Simulation summary

* TlCl (Cmcm), Br substituting for Cl, 1 in 12: r2SCAN ΔE_sub 0.22 eV
* CuCo3 (Pm-3m, no. 221), (111) facet, 4.1-Å-thick slab: PBE density of states within about 0.2 eV of the Fermi energy 0.890 states/eV per atom, maximum spin magnetic moment on a single atom 1.796 μ_B
* PdPtSi2 (Pmn21, no. 31), neutral O_i, 32-atom host supercell: LDA density of states within about 0.4 eV of the Fermi energy 0.248 states/eV per atom
* NaLiTa2O6 (R3), Mg substituting for Li, 1 in 4: mBJ (remark: doubtful) total spin moment m_s of the cell 0.333 μ_B, maximum spin magnetic moment on a single atom 0.089 μ_B
* AgGaSeTe (P3m1), (11-20) surface, 5.8 Å film: PBEsol (remark: doubtful: the cells may differ in a second way, such as a distortion that only some of them made, so their differences needn't come from the stated change) ionization potential 5.35 eV
* Nb3CN2 (P-6m2, no. 187), neutral Vac_N, 24-atom supercell, referenced to the pure elements: PET-OMAD-S (machine-learned potential) defect formation enthalpy ΔH_f 3.71 eV
* Si3As3N (P63/m, no. 176), (0001) facet, 7.7-Å-thick slab: r2SCAN EA 4.19 eV
* AlGaScN3 (I4mm, no. 107), Sn_Al, (001)-oriented, in-plane biaxial strain of -2%, 1 of 5 sites doped: PBE calculated width of the largest electronic gap close to E_F 0.924 eV, calculated HOMO-LUMO gap 0.000 eV
* full-Heusler AlRu2Ti, Ga_Al, sublattice concentration 1/8: LDA (remark: doubtful) density of states within about 0.4 eV of the Fermi energy 0.711 states/eV per atom
* SrB6 (Pm-3m), (110) surface, 14.7 Å film: PBEsol vacuum work function 4.96 eV [observed: SrB6 (Pm-3m): work function = 2.67 eV (Richardson constant 0.14 A/cm2K2)]
* TiSi2O6 (C222, no. 21), Sb_Si, with 25% antimony: HSE06 calculated width of the largest electronic gap close to E_F 2.643 eV, calculated HOMO-LUMO gap 1.202 eV, maximum spin magnetic moment on a single atom 0.228 μ_B
* α-cristobalite silica (P41212, no. 92), neutral Vac_Si, Si-rich case, periodic cell with 24 atoms: PBEsol (remark: doubtful) defect formation enthalpy ΔH_f 15.69 eV
* MnP-type nickel monosilicide (Pnma, no. 62), (100) facet, 5.1-Å-thick slab: PBEsol mean distance to the closest neighbouring atom 2.259 Å, film thickness t from the outermost nuclear positions 4.104 Å, min. internuclear distance 2.244 Å
* C49 titanium disilicide: r2SCAN unit-cell parameter a 3.529 Å, lattice parameter b 13.53 Å, c-axis length 3.565 Å [observed: TiSi2 (Cmcm): a = 3.55, b = 13.49, c = 3.55 Å (film, X-ray diffraction, on the paper's own axes)]
* LaPd2As2 (I4/mmm), neutral Pd vacancy, 25-atom cell, from the pure elements: r²SCAN+rVV10 (remark: doubtful: it includes the strain energy of another functional's geometry) defect formation enthalpy ΔH_f 0.65 eV
* WMoSe3Te (P3m1): r²SCAN+rVV10 calculated width of the largest electronic gap close to E_F 0.734 eV, calculated HOMO-LUMO gap 0.734 eV
* Pb3SSe2 (P-3m1), (11-20) surface, 4.3 Å film: PBE EA 3.17 eV
* cubic diamond (carbon), Ge_C, sublattice concentration 1/54: PBEsol+D3 calculated width of the largest electronic gap close to E_F 3.658 eV, calculated HOMO-LUMO gap 3.658 eV [observed: undoped C (diamond, Fd-3m): band gap = 5.45 eV]
* TiHf2ZrN4 (Cm, no. 8): PBEsol volume 11.0 Å³/atom
* TiCsF3 (Pm-3m, no. 221), neutral Vac_Cs, 40-atom host supercell: PBEsol total spin moment m_s of the cell 15 μ_B, maximum spin magnetic moment on a single atom 1.573 μ_B
* Ti2GeO6 (C2, no. 5): PBEsol (remark: doubtful) hole effective mass (harmonic mean over directions) 2.511 m_e
* Y2PN (P4/mmm, no. 123): PBE volume 19.0 Å³/atom
* NbTa2C3 (P-3m1, no. 164), (10-10) facet, 8.2-Å-thick slab: LDA (remark: doubtful: it includes the strain energy of another functional's geometry) surface energy γ 3.94 J m-2
* Sn3Se2S4 (P-1, no. 2), two-dimensional crystal, 2 ML: PBE+D3(BJ) mean distance to the closest neighbouring atom 2.609 Å, thickness excluding van der Waals radii 9.166 Å, avg. interlayer spacing 5.906 Å